Computed values

When GdIn7TeSe19 (space group P1) is calculated with r2SCAN+rVV10 (remark: the magnetic order is undecided), the largest site-resolved magnetic moment is 6.97 Bohr magnetons, the net magnetization is 0.10 T and the energy advantage of parallel spin alignment over the best alternative arrangement is 0.0 meV per magnetic atom. We ran r2SCAN+rVV10 on Mg3C4H4Cl6 (space group P-1, triclinic) and found that its calculated band gap is 2.64 eV. We ran PBEsol on the Nb2CoO3(100) surface (space group P4/mmm, tetragonal) and found that its surface energy γ is 1.31 J/m^2. We ran r2SCAN on Gd2RbCsO4 (space group P-6m2, hexagonal) and found that its total magnetic moment per atom is 0.00 μ_B/atom. When the Zn3Ir2Nb2Mg(105) surface (space group I-42d, tetragonal) is calculated with r2SCAN (remark: may be polar), the surface energy γ is 2.10 J/m^2. When Ba4Ti2O9 (space group P4/mmm, tetragonal) is calculated with r2SCAN+U+rVV10, the mass density is 5.83 g/cm³ and the decomposition energy (negative if stable) is 31 meV/atom. When MgTe (space group F-43m) (start: r²SCAN) is calculated with GW (G₀W₀@r2SCAN), the calculated band gap is 4.13 eV. Measurements on it find a band gap of 3.6 eV. When PdTe (space group R-3m, rhombohedral) is calculated with rev-vdW-DF2, the heat of formation is -0.24 eV per atom. In experiments on PdTe (P63/mmc), the formation enthalpy is -39 kJ/mol, or -0.2 eV/atom (298 K). We ran HSE06 on NaLiGd2Si4N8 (space group Pca21) (remark: the magnetic order is undecided) and found that its total magnetic moment per atom is 0.00 μ_B/atom. We ran r2SCAN+rVV10 on the HfBa2S6(001) surface (space group P2_1, monoclinic) and found that its surface energy γ is 0.16 J/m^2. When Mg7Sc14Zr2Te28Se4 (space group Cm) (no spin) is calculated with r2SCAN+rVV10, the mass density is 4.80 g/cm³ and the cohesive energy is 4.30 eV per atom. When WB2O6 (space group P21212) is calculated with r2SCAN+U+rVV10, the total magnetic moment per atom is 0.00 μ_B/atom. When Na3NbO4 (space group C2/m) is calculated with r2SCAN, the heat of formation is -2.44 eV per atom. We ran r2SCAN on Ba3(O2)4 (space group Fmmm) and found that its mass density is 4.87 g/cm³, its decomposition energy (negative if stable) is 91 meV/atom, its cohesive energy is 4.24 eV per atom and its density of states at the Fermi level is 0.57 per eV per atom. When Ba2As (space group R-3m) is calculated with vdW-DF-cx, the total magnetic moment per atom is 0.00 μ_B/atom. When ZrLi2TeO6 (space group R3, rhombohedral) is calculated with HSE06, the calculated min. direct gap is 5.21 eV and the calculated energy gap including spin-orbit interaction is 4.87 eV. When ZrLi2TeO6 (R3) is measured, the band gap is 4.06 eV. We ran r2SCAN+rVV10 on AuCsTeSe2 (space group C2/m, monoclinic) and found that its weighted surface energy γ̄ (Wulff shape) is 0.21 J/m^2, its area fraction of the dominant facet family in the Wulff shape is 44 %, its flatness of the crystal's equilibrium form is 1.14, its elongation of the Wulff polyhedron is 1.21, its particle sphericity from the Wulff construction is 0.89 and its formation energy E_f of 5 nm NPs is -0.485 eV per atom. When VTi4N5 (space group C2/m, monoclinic) is calculated with PBEsol, the incompressibility is 305 GPa. We ran r2SCAN+rVV10 on AsS3 (space group R-3c) and found that its calculated band gap is 2.37 eV. When the Ir2ZnS4(201) surface (space group Pnma, orthorhombic) is calculated with r2SCAN (remark: may be polar), the surface energy γ is 0.94 J/m^2. When Mo10Rb3N15 (space group Amm2, orthorhombic) is calculated with r2SCAN, the total magnetic moment per atom is 0.00 μ_B/atom. We ran r2SCAN on Zr2Cu3KO6 (space group C2/m, monoclinic) and found that its heat of formation is -2.22 eV per atom. We ran HSE06 on TiPdF8 (space group C2, monoclinic) and found that its calculated band gap is 3.52 eV. We ran r2SCAN on CdAg2SiS4 (space group P2_1, monoclinic) and found that its heat of formation is -0.57 eV per atom. When Ac3Ba2As2S3 (space group I4/mmm, tetragonal) is calculated with r2SCAN, the shear modulus μ is 34 GPa and the elastic modulus (E) is 85 GPa. We ran r2SCAN on the SnNi3(001) surface (space group Pmmn, orthorhombic) (spin polarization neglected) and found that its surface energy γ is 1.44 J/m^2. We ran r2SCAN on Nb15ScBa5O23F2 (space group I4mm, tetragonal) and found that its volume per atom is 13.7 A^3/atom. When CuAcSe2 (space group P2_1/c, monoclinic) is calculated with HSE06, the calculated min. direct gap is 1.77 eV and the calculated energy gap including spin-orbit interaction is 1.68 eV. When Sr27O26 (space group Fm-3m, cubic) is calculated with r2SCAN, the r2SCAN high-frequency relative permittivity is 3.86. When Zn6BiIO8F8 (space group P2/m, monoclinic) is calculated with r2SCAN+rVV10, the volume per atom is 11.5 A^3/atom. We ran r2SCAN on Ca2C3 (space group C2/m, monoclinic) and found that its calculated band gap is 1.32 eV. When chalcopyrite InAlAs2 (space group I-42d) is calculated with HSE06, the calculated min. direct gap is 1.64 eV and the calculated energy gap including spin-orbit interaction is 1.54 eV.